Relaxed structures from a DFT study of Al on W's site in WO3 (P21/c)

They can include metastable forms and reference structures, such as a clean host or a free molecule. Learned potentials proposed many of the starting structures, and made any amorphous part.

A periodic cell (AlO48W15, charge +3), relaxed in HSE06 with forces of up to 0.45 eV/Å left:
64
Lattice="0 -10.3897 0 10.5708 0 0.0118 5.0934 -5.1948 7.7434" pbc="T T T"
O 9.398 -6.767 0.064
O 4.108 -1.508 0.054
O 9.299 -1.488 0.101
O 1.277 -10.861 0.961
O 10.827 -10.054 1.339
O 2.342 -10.361 1.534
W 6.414 -9.007 1.643
O 7.703 -5.378 1.561
O 4.98 -4.966 1.591
W 6.511 -4.071 1.619
O 7.715 -10.479 1.716
O 2.405 -5.325 1.689
W 1.215 -3.98 1.66
O 5.018 -10.158 1.753
O 10.294 -4.964 1.779
O 2.767 -2.683 2.006
W 8.944 -11.737 2.102
O 8.008 -7.942 2.076
O 5.418 -7.492 2.06
O 10.736 -2.262 2.072
W 4.054 -11.841 2.181
O 2.766 -7.92 2.194
W 9.19 -6.581 2.221
W 3.838 -6.511 2.19
O 8.019 -2.807 2.24
O 10.673 -7.566 2.266
O 5.506 -2.442 2.273
Al 11.857 -8.832 2.383
O 6.543 -4.388 3.705
O 9.272 -11.326 3.769
O 6.461 -9.225 3.789
O 11.778 -3.982 3.761
O 3.837 -11.438 3.865
O 9.012 -6.186 3.906
O 3.872 -6.128 3.881
O 11.775 -9.496 3.974
O 7.714 -12.881 5.388
W 6.641 -3.923 5.369
W 6.415 -8.922 5.501
W 11.705 -3.725 5.503
O 10.304 -13.003 5.561
O 13.022 -12.881 5.646
O 10.308 -7.883 5.625
O 4.953 -7.842 5.582
O 12.989 -7.678 5.608
O 5.145 -13.151 5.713
W 11.927 -9.109 5.703
O 7.653 -7.62 5.659
O 5.242 -10.462 5.949
O 7.799 -10.263 5.935
O 10.506 -5.227 5.896
O 5.244 -5.227 6.028
O 13.099 -5.095 5.999
W 14.568 -11.749 6.094
W 9.078 -11.529 6.067
O 10.489 -10.437 6.147
O 13.171 -10.329 6.111
W 9.244 -6.516 6.054
W 14.404 -6.32 6.087
O 7.812 -5.035 6.14
O 11.609 -13.995 7.672
O 8.935 -11.964 7.739
O 6.29 -8.769 7.71
O 11.696 -8.686 7.71

A periodic cell (AlO48W15, charge +3), relaxed in DD-RSH-CAM with forces of up to 0.54 eV/Å left:
64
Lattice="0 -10.3897 0 10.5708 0 0.0118 5.0934 -5.1948 7.7434" pbc="T T T"
O 9.447 -6.712 0.069
O 4.137 -1.492 0.068
O 9.186 -1.368 0.057
O 1.523 -10.624 0.91
O 11.208 -9.746 1.048
O 7.752 -5.366 1.499
O 5.051 -5.058 1.596
W 6.532 -4.099 1.599
O 2.439 -10.406 1.717
W 6.41 -9.001 1.673
W 11.658 -3.775 1.687
O 7.847 -10.455 1.823
O 5.102 -10.295 1.825
O 5.345 -7.601 1.921
O 2.408 -5.226 1.864
O 10.294 -4.897 1.87
O 2.747 -2.626 1.948
O 10.685 -2.186 1.935
O 2.774 -7.926 1.993
O 7.986 -7.886 2.062
W 3.737 -6.407 2.126
W 8.949 -11.82 2.178
W 9.126 -6.524 2.246
O 7.997 -2.873 2.209
W 4.139 -1.522 2.2
O 10.632 -7.467 2.289
O 5.523 -2.575 2.325
Al 11.887 -8.523 2.563
O 6.586 -4.451 3.698
O 9.209 -11.453 3.843
O 6.435 -9.132 3.805
O 3.873 -6.272 3.833
O 11.744 -3.867 3.807
O 3.855 -11.546 3.862
O 11.735 -9.486 3.933
O 8.934 -6.19 3.921
O 7.753 -12.99 5.427
W 6.63 -3.982 5.35
W 6.399 -8.927 5.518
W 11.705 -3.73 5.532
O 10.343 -7.833 5.627
O 13 -7.785 5.625
O 10.354 -12.97 5.7
O 13.081 -12.958 5.737
W 11.905 -9.179 5.703
O 4.982 -7.828 5.676
O 7.685 -7.688 5.731
O 5.208 -13.137 5.752
O 7.721 -10.342 5.839
O 5.167 -10.445 5.88
O 10.414 -5.189 5.866
O 13.011 -5.186 5.852
W 9.033 -11.542 6.027
O 5.157 -5.202 5.966
W 4.018 -11.791 6.094
O 10.409 -10.388 6.072
O 13.096 -10.416 6.061
W 9.244 -6.531 6.071
W 14.357 -6.337 6.074
O 7.724 -5.114 6.168
O 11.663 -14.143 7.707
O 8.87 -11.839 7.714
O 6.312 -8.912 7.708
O 11.662 -8.745 7.694

A periodic cell (AlO48W15, charge +1, net moment 2 μB), relaxed in HSE06 with forces of up to 0.13 eV/Å left:
64
Lattice="0 -10.3897 0 10.5708 0 0.0118 5.0934 -5.1948 7.7434" pbc="T T T"
O 1.182 -9.004 0.119
O 3.857 -6.792 0.068
O 9.236 -6.741 0.093
O 3.973 -1.553 0.076
O 9.127 -1.605 0.052
O 10.913 -9.782 0.778
O 5.021 -5.043 1.574
W 6.509 -4.071 1.622
O 5.208 -10.261 1.734
W 6.597 -9.073 1.7
O 10.333 -4.949 1.738
W 1.234 -3.897 1.674
O 2.634 -10.354 1.828
O 7.982 -10.43 1.758
O 7.721 -5.369 1.763
O 2.458 -5.234 1.815
O 10.709 -2.227 2.011
Al 11.948 -8.959 2.133
O 5.436 -7.609 2.088
O 5.455 -2.482 2.122
W 4.029 -11.765 2.244
O 8.046 -7.904 2.226
O 10.727 -7.598 2.2
W 3.907 -6.552 2.21
O 2.693 -2.581 2.163
W 9.051 -1.494 2.234
O 2.775 -7.906 2.257
W 9.292 -6.567 2.253
O 7.996 -2.863 2.302
O 11.599 -9.476 3.83
O 6.487 -9.37 3.836
O 6.372 -4.253 3.812
O 11.696 -4.072 3.822
O 9.176 -11.474 3.926
O 3.964 -6.186 3.905
O 4.031 -11.462 3.954
O 9.212 -6.185 3.952
W 11.712 -9.057 5.548
W 6.458 -9.008 5.542
O 12.905 -7.72 5.489
W 6.411 -3.893 5.505
W 11.737 -3.801 5.543
O 7.583 -12.927 5.621
O 12.929 -12.867 5.598
O 4.927 -8.001 5.623
O 7.641 -7.668 5.59
O 4.931 -13.218 5.705
O 10.216 -13.186 5.693
O 10.235 -7.986 5.67
O 13.138 -5.128 5.945
O 7.859 -10.311 5.985
O 13.158 -10.318 5.958
O 7.847 -5.106 6.035
W 9.087 -11.647 6.108
W 14.432 -11.625 6.125
O 5.293 -10.553 6.085
O 10.535 -10.575 6.105
W 14.372 -6.461 6.088
W 9.131 -6.414 6.114
O 5.258 -5.411 6.054
O 10.568 -5.344 6.071
O 11.779 -14.011 7.734
O 6.438 -8.809 7.707
O 11.777 -8.83 7.685

A periodic cell (AlO48W15, charge +1), relaxed in DD-RSH-CAM with forces of up to 0.17 eV/Å left:
64
Lattice="0 -10.3897 0 10.5708 0 0.0118 5.0934 -5.1948 7.7434" pbc="T T T"
O 9.116 -1.537 0.047
O 1.229 -9.051 0.118
O 3.853 -6.725 0.058
O 9.238 -6.664 0.081
O 3.975 -1.469 0.072
O 11.004 -9.837 0.785
O 5.077 -5.098 1.615
W 6.52 -4.082 1.627
W 6.591 -9.088 1.702
W 1.239 -3.906 1.686
O 8.027 -10.384 1.812
O 5.262 -10.314 1.793
O 7.771 -5.314 1.824
O 10.38 -4.993 1.798
O 2.672 -10.292 1.876
O 2.505 -5.179 1.868
O 5.379 -7.668 2.04
O 10.66 -2.266 1.976
Al 11.944 -8.941 2.128
O 10.67 -7.652 2.143
O 2.65 -2.531 2.101
O 5.389 -2.538 2.071
W 9.041 -11.877 2.231
W 4.022 -11.785 2.23
O 7.994 -7.854 2.159
O 2.715 -7.839 2.219
W 3.907 -6.557 2.212
W 9.286 -6.581 2.247
O 7.922 -2.79 2.255
O 11.6 -9.399 3.833
O 6.484 -9.286 3.849
O 6.362 -4.189 3.821
O 11.697 -3.996 3.834
O 4.018 -11.537 3.933
O 9.186 -11.534 3.92
O 9.218 -6.277 3.946
O 3.986 -6.249 3.901
O 12.954 -7.771 5.538
W 6.418 -3.887 5.509
W 11.742 -3.799 5.549
W 11.72 -9.055 5.551
W 6.462 -9.005 5.553
O 10.271 -13.138 5.743
O 7.638 -12.983 5.658
O 12.98 -12.927 5.66
O 4.982 -7.944 5.68
O 10.291 -7.943 5.724
O 7.694 -7.731 5.662
O 4.992 -13.164 5.752
O 7.802 -10.371 5.934
O 13.106 -10.376 5.904
O 13.086 -5.182 5.889
O 5.231 -10.503 6.024
O 5.199 -5.347 6.035
O 10.514 -5.3 6.015
O 7.801 -5.17 5.966
W 9.081 -11.642 6.104
W 14.425 -11.621 6.119
O 10.478 -10.528 6.059
W 14.369 -6.45 6.09
W 9.129 -6.412 6.107
O 11.768 -14.097 7.742
O 6.428 -8.887 7.724
O 11.785 -8.905 7.691
